Simulation summary

Crystal & Symmetry & System & experiment & Method & Remark & Maximum zone-center phonon frequency (no LO-TO splitting) [cm-1] \\
\hline
Cd2 Mg2 Se5 Zn1 & Imm2, #44 & - & - & DFT-r2SCAN & without LO-TO splitting & 299 \\
HgO & P3221 & - & - & rVV10 & without LO-TO splitting & 527 \\
Ge1 Si1 Zr4 & I422, #97 & (100) plane strained biaxially by -4.5%, remaining dimensions unchanged & - & DFT-PBEsol & without LO-TO splitting & 380 \\
Li2TiN2 & P-3m1 & +1.2% uniaxial strain along [1-100] & - & LDA+U & without LO-TO splitting & 694 \\
InGaAl2N4 & I-42m & +2.4% biaxial strain in the (001) plane, other dimensions held & - & PET-OMat-S (machine-learned potential) & without LO-TO splitting & 604 \\
Co1 F6 Pb1 & R-3, #148 & - & - & PET-OMat-S (machine-learned potential) & without LO-TO splitting & 462 \\
CoAlSb & F-43m & - & - & DFT-PBEsol & without LO-TO splitting & 267 \\
B1 Ca3 N3 & P4/mmm, #123 & - & - & HSEsol & without LO-TO splitting & 1755 \\
Ag2 Ge1 La1 Si1 & I4mm, #107 & (001)-plane biaxial strain: +2.4% & - & DFT-PBEsol & without LO-TO splitting & 354 \\
As1 Bi1 Sb2 Sc4 & P2/m, #10 & (001) plane strained biaxially by -3.6%, remaining dimensions unchanged & - & PET-OMAD-S (machine-learned potential) & without LO-TO splitting & 283 \\
S3 Sn1 Te1 Ti1 & P3m1, #156 & - & - & r2SCAN+D3(BJ) & without LO-TO splitting & 345 \\
Cd1 Cl6 Cs1 Ga1 & P312, #149 & - & - & MACE-MPA-0+D3(BJ) (machine-learned potential) & without LO-TO splitting & 273 \\
MgMnCo2 & P4/mmm & -1.5% biaxial strain in the (001) plane & - & PET-OMat-S (machine-learned potential) & without LO-TO splitting & 304 \\
rock-salt TiC & Fm-3m, #225 & ε_[111] = -1%, uniaxial & - & DFT-r2SCAN & without LO-TO splitting & 522 \\
O8 Ta2 W1 & Cm, #8 & (001)-plane biaxial strain: +1.5% & - & SevenNet-0 (machine-learned potential) & without LO-TO splitting & 819 \\
Mg3HgS4 & P-43m & at 1 GPa & - & DFT-r2SCAN & without LO-TO splitting & 358 \\
Mo1 Ta1 Ti1 W1 & Pm, #6 & - & - & DFT-PBEsol & without LO-TO splitting & 257 \\
PdSb2 & Pnnm & -2.4% uniaxial strain along [010] & - & DFT-PBEsol & without LO-TO splitting & 217 \\
Al1 In2 & C2/m, #12 & - & - & DFT-r2SCAN & without LO-TO splitting & 178 \\
Ga1 Hg3 Sr1 & I4mm, #107 & - & - & DFT-HSE06 & without LO-TO splitting & 166 \\
S5 Se1 Sn2 Zr1 & P3m1, #156 & (0001)-plane biaxial strain: +0.8% & - & rVV10 & without LO-TO splitting & 321 \\
Al2 Hf1 V1 & P4/mmm, #123 & - & - & DFT-PBEsol & without LO-TO splitting & 326 \\
NaCl-type ScS & - & ε_[110] = +1.2%, uniaxial & - & PET-OMat-S (machine-learned potential) & without LO-TO splitting & 306 \\
Br6 F3 Lu2 Y1 & C2/m, #12 & - & - & PET-OMAD-S+D3(BJ) (machine-learned potential) & without LO-TO splitting & 482 \\
Au2 La1 Si1 Zn1 & I-4m2, #119 & - & - & PET-OMat-S (machine-learned potential) & without LO-TO splitting & 252 \\
Bi1 Ge1 Lu1 & Cmcm, #63 & - & - & DFT-r2SCAN & without LO-TO splitting & 174 \\
P2 Sc1 Ti1 V2 & I4mm, #107 & at the lattice parameters of ScZrV2P2 & - & PET-OMAD-S (machine-learned potential) & without LO-TO splitting & 352 \\
Ru6 Ta1 Ti1 & P4/mmm, #123 & - & - & PET-OMAD-S (machine-learned potential) & without LO-TO splitting & 245 \\
Ba1 O3 Ti1 & Amm2, #38 & +2.25% [100]/[001] shear strain & unstrained Ba1 O3 Ti1 (Amm2): highest zone-centre phonon 532 cm⁻¹ (Raman scattering) & DFT-PBEsol & without LO-TO splitting & 529 \\
In5 N2 P3 & R3m, #160 & - & - & DFT-r2SCAN & without LO-TO splitting & 533 \\
K2NiF4-type Ca2SiO4 & I4/mmm & -1% biaxial strain in the (100) plane & - & DFT-HSE06 & without LO-TO splitting & 779 \\
Ba1 Ca2 O2 Sr1 Te2 & P3m1, #156 & - & - & MACE-MPA-0 (machine-learned potential) & without LO-TO splitting & 553 \\